First-principles data

Calculations on sulfur-site arsenic (AsS) in monoclinic WMo3STe7 (space group Pm) (1-in-4 replacement) with PBE+D3(BJ) yield an electronic density of states near the Fermi level (within about 0.4 eV) of 0.335 states/eV per atom.
Calculations on rhombohedral InGa2AlO6 (space group R3) with AM05 yield a mean atomic volume of 10.3 Å³/atom.
Calculations on a neutral vacancy on the cadmium sublattice (VCd) in orthorhombic NaCdSb (space group Pnma) (pure-element reservoirs, 24-atom supercell) with r2SCAN yield an energy of formation of 1.33 eV.
Calculations on zinc blende cadmium sulfide with PBEsol (remark: doubtful) yield a static dielectric constant κ of 10.0. As measured, CdS (wurtzite, P63mc) has a static permittivity of 8.7 (298 K, clamped).
Calculations on trigonal InAlAsSb (space group P3m1) with PBEsol yield a mean atomic volume of 28.7 Å³/atom.
With PET-OMat-S (machine-learned potential), we obtain for monoclinic Ga2AlAs3 (space group Pm) a S-wave velocity of the polycrystalline material of 2.933 km/s and a Debye temperature ΘD from the average sound velocity of 336.9 K.
With PBEsol, we obtain for tetragonal Al5PAs4 (space group I-4) a S-wave velocity of the polycrystalline material of 3.429 km/s and a Debye temperature ΘD from the average sound velocity of 403.1 K.
With SCAN, we obtain for trigonal SnSi4C5 (space group P3m1) a calculated largest eigenvalue gap in the neighborhood of the Fermi level of 1.132 eV and a calculated HOMO-LUMO gap of 1.132 eV.
With PBEsol, we obtain for beryllium-site magnesium (MgBe) in anti-bixbyite beryllium phosphide (1-in-24 replacement) a substitutional energy of -0.04 eV.
Calculations on a neutral Mg vacancy (6-fold site) in Mg3Sb2 (space group C2/m) (under -2% of biaxial strain in the (10-10) plane, 30-atom cell) with HSEsol (remark: doubtful) yield a total magnetization of the cell of 0.000 Bohr magnetons.
Calculations on byströmite (magnesium antimonate) with SevenNet-l3i5 (machine-learned potential) yield a modulus of rigidity (Hill average) of 92.80 GPa, a Young's modulus (Voigt–Reuss–Hill average) of 233.7 GPa, a C11 of 218.6 GPa, a C12 of 129.5 GPa, a C13 of 106.1 GPa and a C33 of 351.9 GPa.
With LDA, we obtain for a (11-20) slab of rhombohedral HfSiC2 (space group R3m) (t_film = 4.9 Å) a work function of 3.74 eV.
With PBEsol, we obtain for Zn substituting for Al in FeIrAl2 (space group Fm-3m) (25% Zn) an electronic density of states near the Fermi level (within about 0.4 eV) of 0.796 states/eV per atom, a spin polarization near the Fermi level of -61.96 %, a total magnetization of the cell of 1.737 Bohr magnetons and a maximum local spin moment of 0.871 Bohr magnetons.
With PBE+D3, we obtain for orthorhombic Zn2Al3 (space group Immm) a mean atomic volume of 15.5 Å³/atom.
Calculations on sulfur-site bismuth (BiS) in a sheet of zirconium disulfide (ZrS2) (1-in-24 replacement) with PBEsol (remark: doubtful: the run may have ended in a false, metastable or unconverged electronic or spin state) yield a total magnetization of the cell of 0.000 Bohr magnetons and a maximum local spin moment of 0.000 Bohr magnetons.
Calculations on a (110) slab of tetragonal RuRhAl2 (space group P4/mmm) (t_film = 8.4 Å) with PBEsol yield a work function of 4.80 eV.
With r2SCAN, we obtain for cubic Al3InN4 (space group Pm-3m) (remark: doubtful: it includes the strain energy of another functional's geometry) a ΔH_mix relative to AlN (Fm-3m) and InN (Fm-3m) of 288.8 meV per atom.
Calculations on a (100) slab of orthorhombic SnGe (space group Fmmm) (t_film = 8.2 Å) with PBE (remark: doubtful) yield an electronic density of states near the Fermi level (within about 0.2 eV) of 0.461 states/eV per atom.
With MACE-MPA-0 (machine-learned potential), we obtain for B2 TiRu a mean atomic volume of 14.6 Å³/atom. As measured, it has a volume of 14.42 Å³/atom (diffraction).
With SevenNet-0 (machine-learned potential), we obtain for a neutral vacancy on the silicon sublattice (VSi) (site 1 of 2) in tetragonal GeSi5N8 (space group I-4) (pure-element reservoirs, 28-atom supercell) an energy of formation of 10.29 eV.
With r2SCAN, we obtain for a (010) slab of monoclinic sodium cuprate(III) (NaCuO2) (space group C2/m) (t_film = 8.3 Å) a CBM depth below vacuum of 3.40 eV.
With SCAN, we obtain for the (010) surface of ZrPtSi (space group Pnma) (7.8 Å film) (remark: doubtful: it includes the strain energy of another functional's geometry) an E_surf of 2.50 J/m².
With PBE+D3(BJ), we obtain for tetragonal Na2BrCl (space group P4/mmm) (remark: doubtful: it includes the strain energy of another functional's geometry) a ΔHf of -1.86 eV per atom.
Calculations on C substituting for N (next to 3 Cr and 3 W) in W2MoCrN4 (space group Cm) (1 in 12) with HSE06 (remark: doubtful) yield a total magnetization of the cell of 7.756 Bohr magnetons.